{"compound": "Ca1 Co9 Zn2", "space_group": "R-3m", "method": "PBE", "maximum local spin moment [μ_B]": 1.680}
{"compound": "γ-MgH2", "system": "+2% biaxial strain in the (001) plane", "method": "PBE", "hole eff. mass (directional harmonic avg.) [m₀]": 0.989, "strain energy per atom [meV atom⁻¹]": 2.192, "average in-plane normal stress (+ tensile, − compressive) [GPa]": 1.861}
{"compound": "Nb1 Se2", "system": "2D form, -1% uniaxial strain along a shortest lattice vector", "method": "SCAN", "density of electronic states g(E) within roughly 0.2 eV on either side of the Fermi level [states/eV per atom]": 0.877}
{"compound": "rock-salt TiN", "method": "PBEsol", "V/N [Å³/atom]": 9.3, "measured": "volume 9.49 Å³/atom (diffraction)"}
{"compound": "HfZrO4", "space_group": "P-4m2", "method": "PBE", "effective mass of electrons [m₀]": 0.86}
{"compound": "Al1 As5 Ga7 P3", "space_group": "Pm", "system": "-2% biaxial strain in the (001) plane", "method": "PET-OMAD-S (machine-learned potential)", "V/N [Å³/atom]": 21.1}
{"compound": "Sr2AlTaO6", "space_group": "P4/mmm", "system": "on the lattice of Ba2AlTaO6", "method": "PBEsol", "average nearest-neighbor distance [angstrom]": 2.119, "average of the 12 shortest interatomic distances from the Sr site [angstrom]": 2.831}
{"compound": "N1 V1", "space_group": "Fm-3m", "system": "on the lattice of NbN", "method": "PBEsol", "net magnetization [μ_B/atom]": 0.32}
{"compound": "V4Ag5", "space_group": "I4/mmm", "system": "on the lattice of V4Zn5", "method": "PBEsol", "average nearest-neighbor distance [angstrom]": 2.501, "mean first-shell distance ⟨R⟩ for the Ag site [angstrom]": 2.765}
{"compound": "Co2ZrSi6", "space_group": "P-3m1", "system": "+2% biaxial strain in the (11-20) plane, other dimensions held", "method": "PBEsol", "density of electronic states g(E) within roughly 0.2 eV on either side of the Fermi level [states/eV per atom]": 0.315, "strain energy per atom [meV atom⁻¹]": 13.28, "average in-plane normal stress (+ tensile, − compressive) [GPa]": 6.903}
{"compound": "Co5 Cu1 S8", "space_group": "F-43m", "method": "PBEsol", "V/N [Å³/atom]": 14.1}
{"compound": "α-GeTe", "system": "-1.2% uniaxial strain along [0001]", "method": "PBE", "remark": "without LO-TO splitting", "maximum zone-center phonon frequency (no LO-TO splitting) [cm-1]": 156, "measured": "unstrained GeTe (rhombohedral ferroelectric, R3m): highest zone-centre phonon 127 cm⁻¹ (Raman scattering)"}
{"compound": "ordered Ta0.5Nb0.5P", "space_group": "Imm2", "method": "LDA", "formation energy from the elements [eV/atom]": -1.06}
{"compound": "Cd2 S3 Se1 Zn2", "space_group": "P3m1", "method": "MACE-MPA-0 (machine-learned potential)", "V/N [Å³/atom]": 24.1}
{"compound": "Ba2TiSnO6", "space_group": "P4/mmm", "method": "HSE06", "calculated band gap [eV]": 3.22}
{"compound": "MnP-type PdGe", "method": "PBEsol", "theoretical density [g/cm³]": 9.403, "average nearest-neighbor distance [angstrom]": 2.487, "unit-cell parameter a [angstrom]": 5.737, "b lattice parameter [angstrom]": 3.544, "lattice constant c [angstrom]": 6.219, "average of the 6 shortest interatomic distances from the Pd site [angstrom]": 2.565, "measured": "a = 5.782, b = 3.481, c = 6.259 Å (diffraction, on the paper's own axes)"}
{"compound": "Pb2SnTiO6", "space_group": "P4/mmm", "method": "PBEsol+U", "hole eff. mass (directional harmonic avg.) [m₀]": 0.472}
{"compound": "Ge1 Ti1", "space_group": "Fm-3m", "method": "MACE-MPA-0 (machine-learned potential)", "G_Hill [GPa]": 45.39, "polycrystalline Young's modulus (Hill) [GPa]": 121.8, "c11 [GPa]": 305.0, "c12 [GPa]": 39.54, "c44 [GPa]": 17.69, "isotropic Poisson ratio (VRH)": 0.342}
{"compound": "Pb2HfNbO6", "space_group": "P4/mmm", "system": "+2.25% biaxial strain in the (100) plane", "method": "PBEsol", "remark": "doubtful", "density of electronic states g(E) within roughly 0.2 eV on either side of the Fermi level [states/eV per atom]": 0.349}
{"compound": "O6 Ti3 V1", "space_group": "R3", "method": "r2SCAN", "remark": "doubtful: it includes the strain energy of another functional's geometry", "formation energy from the elements [eV/atom]": -3.04}
{"compound": "Ba2 O6 Ti1 Zr1", "space_group": "Fm-3m", "system": "+0.8% biaxial strain in the (110) plane", "method": "PBE", "strain energy per atom [meV atom⁻¹]": 1.817, "average in-plane normal stress (+ tensile, − compressive) [GPa]": 2.507}
{"compound": "Cs2Cd2Cl3Br3", "space_group": "P-6m2", "method": "PBE", "effective mass of electrons [m₀]": 0.39}
{"compound": "CaNi2O4", "space_group": "I41/a", "method": "PBE", "net magnetization [μ_B/atom]": 0.29}
{"compound": "Ba4 Hf2 O12 Ti1 Zr1", "space_group": "I4mm", "system": "-1.5% uniaxial strain along [100]", "method": "revPBE", "remark": "doubtful", "hole eff. mass (directional harmonic avg.) [m₀]": 1.285}